First-principles data

AK13 run on aluminum selenide in Pna21, No. 33, +1.6% strain applied along the [100] axis finished: calculated VBM–CBM gap = 2.00 eV [measured: unstrained Al2Se3 (wurtzite, P63mc): band gap = 3.1 eV (298 K)]
HLE17 run on chalcopyrite MgSiAs2 in I-42d, -1.5% biaxial strain in the (100) plane finished: calculated VBM–CBM gap = 1.97 eV [measured: unstrained MgSiAs2 (I-42d): optical gap = 1.83 eV (at an unstated temperature)]